DFT results

We ran DFT (PBEsol) on Mn4NO (space group I41md) (remark: not the ground state) and found that its volume is 10 Å³ per atom.
We ran DFT (r2SCAN) on orthorhombic Pt3Ni4 (space group Immm) (spin-unpolarized) and found that its DOS within ~0.4 eV of EF is 1.774 states/eV per atom and its energy with respect to the ferromagnetically initialized state is 129.3 meV per Ni atom.
When hexagonal ScV2 (space group P6/mmm) is calculated with DFT (r2SCAN), the formation energy per atom is 0.3 eV per atom.
We ran DFT (PBEsol) on trigonal Fe2Co9Pd (space group P3m1) (under uniaxial strain of +2% in the [0001] direction, other dimensions fixed) and found that its calculated band gap Eg is 0.0 eV.
When hexagonal ZnSiN2 (space group P-6m2) is calculated with r2SCAN+rVV10, the calculated band gap Eg is 0.0 eV.
We ran r2SCAN+D3(BJ) on triclinic C8H6N2O2Te4 (space group P-1) and found that its formation energy per atom is 0.0 eV per atom.
When trigonal Rh5Co (space group P-3m1) ((0001) biaxial strain, ε = +1%) is calculated with MACE-MPA-0 (machine-learned potential), the total energy per atom referenced to zero strain is 4.722 meV atom⁻¹ and the average in-plane stress (tensile positive) is 5.331 GPa.
We ran DFT-LDA on pyrite-type SiO2 and found that its volume is 7 Å³ per atom. Experiment gives SiO2 (P3221) a volume of 13.03 Å³/atom (diffraction).